With r2SCAN, we obtain for BaPt2Cd4 in P42/mnm an atomic volume of 23 Å³ per atom. When it is measured, the volume is 22.34 Å³/atom (293 K, diffraction).
With r²SCAN+rVV10, we obtain for AlCrTe4 in P2/m, monoclinic an atomic volume of 27 Å³ per atom.
Calculations on Cm2AuP2O in C2/m, monoclinic with r2SCAN yield an atomic volume of 20 Å³ per atom.
With r²SCAN+rVV10, we obtain for La3BiNTe in P2_1/m, monoclinic an atomic volume of 34 Å³ per atom.
Calculations on LaMnAuGe2 in I-4m2, tetragonal with r2SCAN yield an atomic volume of 20 Å³ per atom.
Calculations on Ti8WSb2 in Immm, orthorhombic with r2SCAN yield an atomic volume of 18 Å³ per atom.
Calculations on Cs3K3CaI8 in R-3m with r²SCAN+rVV10 yield an atomic volume of 51 Å³ per atom.
With r2SCAN, we obtain for Sc4Mg2Hf in Cmmm, orthorhombic an atomic volume of 24 Å³ per atom.
With r2SCAN, we obtain for Ag2Au3In in Pmmn, orthorhombic an atomic volume of 18 Å³ per atom.
With r2SCAN, we obtain for NpFeRh2 in P4/mmm, tetragonal an atomic volume of 16 Å³ per atom.
Calculations on Ca2CuZn3Ga4 in P-4m2, tetragonal with r2SCAN yield an atomic volume of 18 Å³ per atom.
Calculations on BaSrMgTaO6 in F-43m, cubic with r2SCAN yield an atomic volume of 13 Å³ per atom.
With r2SCAN, we obtain for Sc3Rh4Ga2 in P-3m1 an atomic volume of 16 Å³ per atom.
With r2SCAN, we obtain for La2Cu2Zn15 in R-3m an atomic volume of 16 Å³ per atom.
With r2SCAN, we obtain for ZnInCrSe4 in Imma, orthorhombic an atomic volume of 23 Å³ per atom.
With r2SCAN, we obtain for Na2RuNbO6 in P21/c an atomic volume of 11 Å³ per atom.
With r2SCAN, we obtain for FePd2Cu in I4/mmm an atomic volume of 14 Å³ per atom.
With r2SCAN, we obtain for Na2PdRh2Se6 in C2/m an atomic volume of 22 Å³ per atom.
With r2SCAN, we obtain for Rh2NbIn in P4/mmm, tetragonal an atomic volume of 16 Å³ per atom.
Calculations on Ca3MgPt3 in Cmcm, orthorhombic with r2SCAN yield an atomic volume of 22 Å³ per atom.
Calculations on RbSmMo2O8 in Pbcn, orthorhombic with r2SCAN yield an atomic volume of 17 Å³ per atom. In experiments on it, the volume is 16.46 Å³/atom (300 K, diffraction).
Calculations on Ta3Pd7Au2 in I4/mmm, tetragonal with r2SCAN yield an atomic volume of 16 Å³ per atom.
With r²SCAN+rVV10, we obtain for Cs3Au3As2 in R-3m, rhombohedral an atomic volume of 32 Å³ per atom.
With r²SCAN+rVV10, we obtain for RbAsBr4 in Cmcm, orthorhombic an atomic volume of 34 Å³ per atom.